Computed values

Formula & Symmetry & System & lab value & Method & Remark & Result \\
\hline
Sr$_2$Hg$_2$CTe & P$\bar{6}$ & under an applied pressure of 1.5 GPa & - & DFT-PBE & - & volume 26.3 Å³/atom \\
CdZn$_2$S$_2$Se & Imm2 & - & - & DFT-PBEsol & - & lowest optical phonon at the zone centre (negative if imaginary) 56.49 cm⁻¹ \\
HfSn$_2$SSe$_5$ & - & 2D form, ε$_{biax}$ = -1.5% in plane & - & DFT (LDA) & - & electron affinity 5.65 eV \\
sodium silver bismuth sulfide Na$_2$AgBi$_3$S$_6$ & C2/m & +0.5% (001) biaxial strain & - & DFT-PBE & - & mean electron effective mass 0.24 m_e \\
InAlCO & P6$_3$mc & - & - & MACE-MPA-0 (machine-learned potential) & - & volume 13.0 Å³/atom \\
CoAgCu2 & Cmmm & - & - & DFT (LDA) & doubtful: it includes the strain energy of another functional's geometry & formation energy 0.35 eV/atom \\
potassium tantalum niobium oxide K$_2$TaNbO$_6$ & R3m & - & - & PW91 & - & volume 13.2 Å³/atom \\
strontium yttrium cobalt oxide SrY$_2$CoO$_5$ & Immm & - & - & PET-OMat-S (machine-learned potential) & - & bulk modulus 111 GPa \\
indium aluminum nitride In$_3$Al$_2$N$_5$ & R3m & - & - & PET-OMAD-S (machine-learned potential) & - & volume 13.4 Å³/atom \\
Pb$_6$C$_5$Ge & P3m1 & - & - & MACE-MPA-0 (machine-learned potential) & doubtful: it includes the strain energy of another functional's geometry & formation energy 1.26 eV/atom \\
scandium gallium nitride Sc$_2$GaN$_3$ & Immm & under an applied pressure of 5 GPa & - & DFT-PBE & without LO-TO splitting & highest zone-center phonon frequency 596 cm-1 \\
Zn3SSeTe & P3m1, No. 156 & ε_biax = +1.5% in the (0001) plane, all other strains zero & - & GW (G0W0 from PBE) & - & calculated band gap 0.82 eV \\
SiGe & Pmma & +1% biaxial strain parallel to (001), zero out-of-plane strain & Si0.5Ge0.5 (diamond-type random alloy, Fd-3m): highest zone-centre phonon 490 cm⁻¹ (film, 300 K, Raman scattering) & PET-OMat-S (machine-learned potential) & without LO-TO splitting & highest zone-center phonon frequency 458 cm-1 \\
titanium platinum palladium silicide Ti$_4$PtPd$_3$Si$_8$ & Pm & - & - & DFT (LDA) & - & density of states within about 0.4 eV of the Fermi level 0.488 states/eV per atom \\
Sn$_2$TeSe & Pmc2$_1$ & - & - & rev-vdW-DF2 & - & formation energy -0.36 eV/atom \\
tantalum tungsten silicide Ta$_2$WSi$_6$ & C222 & - & - & DFT-PBEsol & - & density 9.423 g/cm³; mean distance to the nearest neighbour 2.546 Å; lattice constant a 4.699 Å; lattice constant b 8.215 Å; lattice constant c 6.521 Å; mean distance from the W site to its 10 nearest neighbours 2.661 Å \\